First-principles data

As measured, BaSe (Fm-3m) has a highest zone-centre phonon of 100 cm⁻¹ (infrared reflection TO mode). When rock-salt BaSe in Fm-3m is calculated with PBEsol (remark: without LO-TO splitting), the ω_max(Γ) is 107 cm-1.

When B2 NiBe is calculated with PET-MAD-S 1.6 (machine-learned potential) (remark: without LO-TO splitting), the ω_max(Γ) is 496 cm-1.

When CdZn6Se2Te5 in R3m is calculated with MACE-MPA-0 (machine-learned potential) (remark: without LO-TO splitting), the ω_max(Γ) is 211 cm-1.

When CuIr2 in I4/mcm is calculated with PBEsol, the mass per unit volume is 18.43 g/cm^3, the mean nearest-neighbor separation is 2.394 Å, the unit cell dimension a is 6.117 Å, the cell length c is 4.316 Å and the average Ir-site bond length (15 nearest neighbors) is 2.861 Å.

Measurements on unstrained TiBaO3 (P4mm) find a volume of 12.85 Å³/atom (diffraction). When tetragonal perovskite TiBaO3 (ε_[001] = +2.4%, uniaxial) is calculated with rigid-ion Morse (force field) (remark: doubtful), the atomic volume is 13 A^3/atom.

Measurements on FeCo (Pm-3m) find a volume of 11.66 Å³/atom (diffraction). When α′-FeCo is calculated with EAM (force field), the atomic volume is 11 A^3/atom.

We ran LDA on a sheet of Ge4S4Te3Se and found that its computed band-gap energy is 0.0 eV.

When PtZrGe in F-43m is calculated with PET-MAD-S 1.6+D3(BJ) (machine-learned potential), the polycrystalline P-wave velocity is 4.660 km/s, the polycrystalline transverse sound velocity is 2.310 km/s and the θ_D from elastic constants is 287.5 K.